With HSE06@PBE, we obtain for LiInSeTe in I2<sub>1</sub>2<sub>1</sub>2<sub>1</sub> (+1.5% equibiaxial strain in (001)) a theoretical direct gap E<sub>g</sub>,dir of 2.117 eV.
Calculations on L12 AgAu<sub>3</sub> with PBEsol yield a bulk elastic modulus of 161 GPa.
Calculations on W3MoGeSi7 in Amm2 (-1.5% biaxial strain in the (010) plane) with r2SCAN yield a density of electronic states g(E) within roughly 0.4 eV on either side of the Fermi level of 0.101 states/eV per atom, an E<sub>strain</sub> of 10.57 meV atom⁻¹ and a mean biaxial stress (tension positive) of -8.546 GPa.
With LDA, we obtain for Sn3C2Ge in P3m1 (remark: doubtful: it includes the strain energy of another functional's geometry) an enthalpy of formation of 0.76 eV per atom.
Calculations on Cu<sub>3</sub>V<sub>2</sub>Sb<sub>4</sub> in P6<sub>3</sub>/mmc with PBE yield a volume of 18.8 Å³ per atom.
Calculations on Co<sub>4</sub>C<sub>2</sub>AsCl in P-6m2 with r2SCAN yield a volume of 10.8 Å³ per atom.
Calculations on alpha-SnO in P4/nmm (+2.4% equibiaxial strain in (001)) with PBE+D3(BJ) yield a theoretical electronic band gap of 0.36 eV. As measured, unstrained SnO (P4/nmm) has a band gap of 0.7 eV (indirect, approximate).
Calculations on Na2O in Fm-3m (-1.2% uniaxial strain along [111]) with PBE (remark: without LO-TO splitting) yield a highest Γ-point phonon frequency of 283 1/cm.
With PBE, we obtain for SnS in Pnma a volume of 25.6 Å³ per atom. When it is measured, the volume is 24.31 Å³/atom (diffraction).
Calculations on zincblende BSb with GW (G0W0 from PBE) yield a theoretical direct gap E<sub>g</sub>,dir of 3.324 eV.
With LDA+SOC, we obtain for Ag<sub>6</sub>GaSb in P-6m2 (remark: doubtful: it includes the strain energy of another functional's geometry) an enthalpy of formation of 0.08 eV per atom.
With PET-MAD-S 1.6 (machine-learned potential), we obtain for InAlN<sub>2</sub> in P3m1 a volume of 12.9 Å³ per atom.